According to DFT-r2SCAN, Sc6GeAs5 (C2/m) has an imaginary part of the dielectric constant due to interband transitions at 3 eV of 12 and an imaginary part of the dielectric constant due to interband transitions at 5 eV of 8.0.
At the DFT-r2SCAN level, IrMg6Rh2 (P-3m1) shows a hyperbolic window width of 0.00 eV and a mean ε2 over 800–2500 nm (interband only, no Drude term) of 32.
At the DFT-r2SCAN level, AlTa5W4 (P4/mmm) shows a formation enthalpy of -0.13 eV/atom.
At the r²SCAN+rVV10 level, C18H14BrN3O2 (P-1) shows a CBM effective mass of 8.00 m0.
At the DFT-r2SCAN level, Ba3CaGe2 (Ibam) shows a second-order elastic constant C44 of 8.8 GPa, a second-order elastic constant C55 of 19.8 GPa and a second-order elastic constant C66 of 15.1 GPa.
At the DFT-r2SCAN level, Eu2GeS4 (P2_1/m) shows a magnetic moment per atom of 2.00 μB per atom.
At the DFT-r2SCAN level, Cl2INa5O4 (Amm2) shows a formation enthalpy of -1.51 eV/atom.
At the DFT-HSE06 level, Ni2PdTe6 (P-31m) shows a bandgap calculated with spin–orbit coupling (SOC) of 0.00 eV.
At the DFT-r2SCAN level, AlMg2Rh (P4mm) shows a ρλ along the worst axis of 17.4 ×10⁻¹⁶ Ω m².
At the r²SCAN+rVV10 level, Au2Cs8S3 (Cmmm) shows an average volume per atom of 44.3 Å^3/atom.
According to DFT-r2SCAN, AlHf4In5 (P4/m) has a ρλ along the worst axis of 21.8 ×10⁻¹⁶ Ω m².
According to DFT-r2SCAN, Au3Mg8Sn2 (Cmmm) has a density of states at the Fermi energy including spin-orbit interaction of 0.25 per eV per atom.
According to DFT-r2SCAN, the Mössbauer signal from 99Ru nuclei in Al8Ru (I4/mmm) has a Ru Mössbauer shift δ (w.r.t. Ru metal) of -0.31 mm/s, a Ru quadrupole interaction eQV_zz of 0.16 mm/s, a Vzz(Ru) of 2.07 ×10²¹ V/m² and a Ru quadrupolar asymmetry parameter ηQ of 0.00.
At the DFT-r2SCAN level, B2 CuSc shows a number of electrons in occupied 3d states per Sc atom of 2.0, a centroid of the occupied Sc 3d PDOS (EF = 0) of -1.91 eV, a number of electrons in occupied 3d states per Cu atom of 9.7 and a centroid of the occupied Cu 3d PDOS (EF = 0) of -3.38 eV.
At the DFT-r2SCAN level, D024 Pt3Ti (P6_3/mmc) shows a volume-normalised absorption cross-section of a small spherical particle in water over 400–700 nm of 6.0 μm²/μm³ and a volume-normalised absorption cross-section of a small spherical particle in water over 700–1350 nm of 2.4 μm²/μm³.
According to DFT-HSE06, cobalt(II) metavanadate (C2/c) has a size of the largest magnetic moment inside any cobalt atomic sphere of 2.60 μB. Measurements on CoV2O6 (C2/m) find an ordered moment of 4.77 μB (for Co, 4 K, neutron powder diffraction).
At the DFT-HSE06 level, FeMgO6Sr2 (Fm-3m) shows a computed band gap of 0.00 eV.
According to DFT-r2SCAN, Ir2La2Zn (C2/c) has a density of states at the Fermi energy including spin-orbit interaction of 0.36 per eV per atom and a cohesive energy including spin-orbit coupling of 5.11 eV/atom.
At the DFT-r2SCAN level, O4PdRu (P2_1/c) shows a number of electrons in occupied 4d states per Pd atom of 7.9, an occupied Pd 4d band center relative to the valence band maximum of -4.35 eV, a number of electrons in occupied 4d states per Ru atom of 5.8, an occupied Ru 4d band center relative to the valence band maximum of -3.50 eV, a number of electrons in occupied 2p states per O atom of 4.8 and an occupied O 2p band center relative to the valence band maximum of -4.36 eV.
At the DFT-r2SCAN level, SrCa2Pd3Pt6 (R-3m) shows an ωp of 3.57 eV, a root mean square (RMS) electron velocity on the Fermi surface of 4.08 ×10⁵ m/s, an electrical resistivity times electron MFP of 17.6 ×10⁻¹⁶ Ω m², a min. plasma freq. of 1.83 eV, a maximum plasma energy ħω_p of 4.18 eV and a best-axis ρλ of 13.1 ×10⁻¹⁶ Ω m².
According to DFT-r2SCAN, O6RaSnTe (P312) has a mean net atomic charge of Ra from Bader analysis of 1.75 e, a mean net atomic charge of Sn from Bader analysis of 2.56 e, a mean net atomic charge of Te from Bader analysis of 3.39 e and a mean net atomic charge of O from Bader analysis of -1.28 e.
According to DFT-r2SCAN, SrMg22Zn6 (Fm-3m) has an average Bader volume per Sr atom of 20.2 Å3, an average Bader volume per Mg atom of 14.4 Å3 and an average Bader volume per Zn atom of 51.3 Å3.
According to r²SCAN+U, Ca2Fe2GaLaO8 (Pm) has a formation enthalpy of -2.66 eV/atom.
At the DFT-r2SCAN level, cadmium zinc thiocyanate (I-4) shows a CBM effective mass of 3.10 m0.
According to DFT-HSE06, Ge2Hg3K2S8 (C2) has a computed band gap of 2.33 eV. As measured, it has a band gap of 2.7 eV (monoclinic).
According to DFT-r2SCAN, Na6O6Po (R-3) has an effective mass of electrons in the (001) plane of 0.52 m0 and a conduction-band effective mass along c of 0.44 m0.
According to DFT-r2SCAN, BMg2NbO6 (Pnma) has an average volume per atom of 9.9 Å^3/atom.
At the r²SCAN+rVV10 level, C16H6N4O4 (P2_1) shows an electron m* (∥ b) of 1.9 m0 and an effective electron mass in the a direction of 2.8 m0.
At the DFT-r2SCAN level, Ac2LiO6Rh (C2/m) shows a number of electrons in occupied 2p states per O atom of 4.8 and a centroid of the occupied O 2p PDOS (EF = 0) of -2.89 eV.
At the r²SCAN+rVV10 level, SbYZr (I4/mmm) shows a bulk modulus of 82.4 GPa.
At the DFT-r2SCAN level, HfNiRh2 (P4/mmm) shows an average volume per atom of 14.3 Å^3/atom.
At the DFT-r2SCAN level, Bi2ClLuO4 (P4/mmm) shows a valence-band hole effective mass within the ab plane of 0.67 m0.